Simulation summary

According to HSE06 hybrid DFT, CoBiS (Pmn21) has a min. optical phonon freq. at Γ (imag. as negative) of 91.03 1/cm.

At the DFT-LDA level, Au2Cu2SnIn (I4mm) shows a theoretical band gap of 0.0 eV.

At the DFT (PBEsol) level, MgSnP2 (I-42d) (+2.4% uniaxial strain along [110]) (remark: doubtful) shows an average ε_∞ of 9.500 and a direction-averaged n(0) of 3.082.

At the HSE06 hybrid DFT level, Mg2V2O7 (C2/m) (under biaxial strain of -1.5% in the (100) plane, other dimensions fixed) shows a theoretical smallest valence-to-conduction band gap at the same k-point of 4.287 eV.

According to HSE06 hybrid DFT, YGa (Cmcm) has a mean atomic volume of 24 Å^3/atom. In the lab, it shows a volume of 23.79 Å³/atom (diffraction).

According to DFT-LDA, Ge2Sn2S3Te (Amm2) has a theoretical band gap of 0.5 eV.

At the HSEsol level, Zr6Ta3IrRh2 (Cmmm) shows a mean atomic volume of 18 Å^3/atom.

According to DFT-LDA, ordered PbSe0.5Te0.5 (Pmm2) (+2.4% strain applied along the [010] axis) has a strain energy of 6.567 meV/atom and a uniaxial tensile stress (negative in compression) of 2.807 GPa.

At the DFT (PBEsol) level, Co2ZnSn (Fm-3m) (under biaxial strain of +2.4% in the (110) plane) (remark: without LO-TO splitting) shows a highest optical phonon frequency at Γ of 237 1/cm.

According to TM, Ruddlesden–Popper Sr4Ti3O10 has a mean atomic volume of 13 Å^3/atom.

According to DFT (PBEsol), MgGaAlO4 (Imma) has a formation enthalpy of -2.6 eV per atom.

According to DFT (PBEsol), RbRhTe2 (R-3m) has an elastic stiffness constant C13 of 27.20 GPa, an elastic stiffness constant C33 of 53.21 GPa, an elastic stiffness constant C44 of 21.90 GPa, a VRH Poisson's ratio of 0.275, a longitudinal wave speed c_L in a polycrystal of 3.457 km/s and a polycrystalline transverse sound velocity of 1.925 km/s.

At the r2SCAN+rVV10 level, ScRuCo2C (P4/mmm) shows a total magnetic moment per atom of 0.3 μB/atom.

According to HSE06 hybrid DFT, Pt4AlGa3Ge4 (P-43m) (-1% strain applied along the [001] axis) has a N(E) within ~0.4 eV of E_F of 0.255 states/eV per atom, a strain energy of 0.306 meV/atom and a uniaxial tensile stress (negative in compression) of -0.561 GPa.

At the r2SCAN+D3(BJ) level, K3H2F (Immm) shows a hole conductivity effective mass (directional harmonic mean) of 1.741 m₀.

At the PET-MAD-S 1.6 (machine-learned potential) level, Pb4Cd2Se5Te (P-3m1) (under biaxial strain of +1.5% in the (0001) plane) shows a mean atomic volume of 29 Å^3/atom.

At the r2SCAN meta-GGA level, Mg2Hg4Se5Te (P3m1) shows a mean atomic volume of 29 Å^3/atom.

According to r2SCAN meta-GGA, RbK2TlCl4 (P2/m) has a theoretical smallest valence-to-conduction band gap at the same k-point of 4.617 eV.

At the EAM (force field) level, Ti3Mo2Pt (P4/mmm) shows a mean atomic volume of 16 Å^3/atom.

According to optB88-vdW, VPt2Ni2 (C2/m) has a theoretical band gap of 0.0 eV.

At the DFT (PBEsol) level, LaZr2NbO8 (I-4) shows a min. optical phonon freq. at Γ (imag. as negative) of 77.91 1/cm, an average ε_∞ of 5.395, a direction-averaged n(0) of 2.323 and a Δn (n_e − n_o) of -0.020.

According to PET-MAD-S 1.6 (machine-learned potential), TaRuAl (I4mm) has a formation enthalpy of -0.5 eV per atom.

At the WC level, MgCdRh2Ge (Cm) (remark: doubtful: it includes the strain energy of another functional's geometry) shows a mixing enthalpy with respect to Immm Mg2Rh2Ge and Immm Cd2Rh2Ge of -12.28 meV/atom.

According to HSE06 hybrid DFT, Mg3ZnO4 (Pmmm) (-2% uniaxial strain along [010]) has a theoretical band gap of 4.9 eV.

According to HSE06+BSE, h-BN (P63/mmc) (+0.5% strain applied along the [11-20] axis) has an E_B of the lowest-lying direct exciton of 0.801 eV, a lowest optically allowed excitonic transition energy of 5.186 eV and a refractive index n at 589 nm with electron-hole interaction of 2.188. When unstrained BN (3-coordinated, P63/mmc) is measured, the refractive index is 1.952 (at 589 nm, mean over crystal directions). When unstrained BN (hexagonal, P63/mmc) is measured, the exciton binding energy is 130 meV, or 0.13 eV.

At the DFT (PBEsol) level, WC-type NbN (remark: doubtful) shows a ρ_ab (phonon-limited, 300 K) of 27.70 μΩ cm, a phonon-limited resistivity along the c axis at 300 K of 38.75 μΩ cm, an electron-phonon interaction constant lambda of 0.101 and an electron mean free path at 300 K of 20.20 nm. Experimentally, NbN (fcc, Fm-3m) has a resistivity of 78 μΩ cm. Experimentally, NbN (phase not stated) has a resistivity of 78 μΩ cm and an electron–phonon coupling constant of 0.95 (femtosecond pump-probe reflectivity).

At the PET-OMat-S (machine-learned potential) level, TiWMoIr (F-43m) shows a min. optical phonon freq. at Γ (imag. as negative) of 127.5 1/cm.

At the HSE06 hybrid DFT level, Li2RaGeSe4 (I-42m) shows a theoretical smallest valence-to-conduction band gap at the same k-point of 2.412 eV.

According to DFT (PBEsol), BaSr2Pb3S6 (C2/m) has a mean atomic volume of 27 Å^3/atom.

According to MS-B86bl, MoSi2-type Ti2Pd (under biaxial strain of -1.5% in the (100) plane) has a mean atomic volume of 16 Å^3/atom. As measured, unstrained Ti2Pd (I4/mmm) has a volume of 16.00 Å³/atom (diffraction).

According to r2SCAN meta-GGA, Ag2B2SeTe3 (C2) (under biaxial strain of -1.5% in the (001) plane) (remark: doubtful) has a static dielectric constant of 11.

According to r2SCAN+SOC, CdSnAsBi (I212121) has a mean atomic volume of 33 Å^3/atom.